Ga4Al2N5Sb (Pm, No. 6) was studied in PET-MAD-S 1.6 (machine-learned potential), where its enthalpy of formation equals -0.46 eV/atom.

Na6LiAuS4 (C2/m, No. 12) was studied in r2SCAN+D4, where its computed minimum vertical band gap equals 3.323 eV.

PbSnI4 (R-3m, No. 166) (+0.5% biaxial strain parallel to (0001)) was studied in r2SCAN+rVV10, where its computed band gap equals 2.19 eV.

WMoSTe3 (P3m1, No. 156) (-2.4% biaxial strain parallel to (0001)) was studied in rev-vdW-DF2, where its a-axis length equals 3.358 Å, its cell parameter along the c axis equals 13.78 Å, its theoretical density equals 8.572 g/cm^3, its mean nearest-neighbour (NN) spacing equals 2.622 Å, its minimum distance from Mo to its nearest neighbors equals 2.436 Å and its maximum distance from Mo to its first-shell neighbors equals 2.722 Å.

Within rSCAN, CdZnSe2 (P3m1, No. 156) (lattice fixed to that of CdZnS2) is found to have a computed minimum vertical band gap of 1.485 eV. In the lab, unstrained CdZnSe2 (alloy, F-43m) shows a band gap of 2.1 eV (experimental value quoted from Adachi's 2009 compilation).

Within DFT (LDA), rutile MgF2 (P42/mnm) (remark: without LO-TO splitting) is found to have a highest Γ-point phonon frequency of 525 1/cm. In the lab, it shows a highest zone-centre phonon of 515 cm⁻¹ (polarized Raman scattering at room temperature).

A freestanding sheet of InAl2GaSe6 was studied in PBE+D3(BJ) (remark: doubtful), where its electron affinity χ equals 5.31 eV.

WTeCrMoSe12 (P4, No. 75) was studied in PET-OMAD-S (machine-learned potential) (remark: without LO-TO splitting), where its highest Γ-point phonon frequency equals 441 1/cm.

stishovite (SiO2) (P42/mnm, No. 136) was studied in MACE-MPA-0 (machine-learned potential), where its E − E(I-4m2) equals 178.0 meV/atom.

MnSiSb2 (P3m1, No. 156) ((0001) biaxial strain, ε∥ = +3%, ε⊥ = 0) was studied in DFT (LDA), where its net spin moment equals 0.85 μB per atom.

Cd6S5Se (P3m1) was studied in PET-MAD-S 1.6 (machine-learned potential), where its softest optical mode frequency at q = 0 (negative if unstable) equals 23.58 1/cm.

Within DFT-PBE, PdCu4Al4Sn (Cm, No. 8) (+0.5% biaxial strain parallel to (001)) (remark: doubtful: the k-mesh, or the interpolation on it, may be too coarse) is found to have a density of states N(E) averaged over approximately EF ± 0.2 eV of 0.235 states/eV per atom.

Within DFT (r2SCAN), CoNi4Si10 (I4/m, No. 87) (shear strain of +1.5% between the [001] and [100] directions) is found to have a density of states N(E) averaged over approximately EF ± 0.4 eV of 0.197 states/eV per atom, an E(ε) − E(0) of 1.052 meV/atom and a tangential stress of 1.810 GPa.

Ti4CN3 (Cmmm, No. 65) (+2% biaxial strain parallel to (001)) was studied in DFT (LDA), where its V/N equals 9.5 A^3/atom.

Within DFT-PBEsol, GaB2N2P (P3m1, No. 156) is found to have a shear sound speed (polycrystalline) of 5.368 km/s and a θD from the mean sound velocity of 832.8 K.

Within GW (G₀W₀@PBE), Janus SnSSe ((0001) biaxial strain, ε∥ = +1.6%, ε⊥ = 0) is found to have a computed band gap of 1.22 eV. In the lab, SnSSe (alloy, P-3m1) shows a band gap of 1.59 eV (nanostructure, diffuse reflectance).